First-principles data

MgO2 [Imm2], spin-paired calculation by r2SCAN+rVV10 → formation energy from the elements -1.7 eV atom⁻¹; vs observed: MgO2 (Pa-3): formation enthalpy = -622 kJ/mol, or -2.15 eV/atom (298 K)
Mn2Fe3Co [P4/nmm] by r²SCAN → density 7.53 g cm⁻³, E_coh 4.26 eV atom⁻¹, D(EF) 0.54 per eV per atom
TiTe2 [R-3m] by r2SCAN+rVV10 → density 5.93 g cm⁻³, energy above the lowest-energy combination of other phases 12 meV atom⁻¹, E_coh 4.13 eV atom⁻¹, D(EF) 0.40 per eV per atom; vs observed: TiTe2 (P-3m1): density = 6.24 g/cm³, cohesive energy = 3.84 eV per atom (heats of formation)
V2O5 [Pnma] by r2SCAN+rVV10 → K0 53 GPa; vs observed: V2O5 (Pmmn): bulk modulus = 50 GPa
PmH3 [Fm-3m] by r²SCAN (remark: 4f moments left out) → net magnetization 0.0 μB/atom
CaNi3Mn4O12 [Im-3] by a Pourbaix diagram (r2SCAN, with tabulated energies of ions and oxides) → peak proportion of atoms other than oxygen and hydrogen passing into solution or the gas phase in the 0.6 to 1.5 V window at pH 14 62 %, volume ratio of oxygen-containing solid products to the parent phase at its least stable potential between 0.6 and 1.5 V at pH 14 0.5, maximum aqueous decomposition free energy ΔG_pbx between 0.6 and 1.5 V at pH 14 0.22 eV atom⁻¹
Ruddlesden-Popper Sr2TiO4 [I4/mmm] by r²SCAN → formation energy from the elements -3.3 eV atom⁻¹; vs observed: formation enthalpy = -2287.8 kJ/mol (tetragonal, 298 K)
LiTi2O4 spinel by r2SCAN+U → maximum local magnetic moment 0.55 Bohr magnetons, saturation magnetization 0.00 T, magnitude of the spin polarisation of the Fermi-level density of states 0.0 %
BaLaTe2 [R-3m] by PBE → density 5.77 g cm⁻³, energy above the lowest-energy combination of other phases 31 meV atom⁻¹, E_coh 4.41 eV atom⁻¹, D(EF) 0.56 per eV per atom
SrCo2BeSi [P4/nmm] by r²SCAN → net magnetization 0.0 μB/atom
defect chalcopyrite HgGa2S4 [I-4] by PBE → formation energy from the elements -0.6 eV atom⁻¹
L12 ZrPt3 by PBE → K0 223 GPa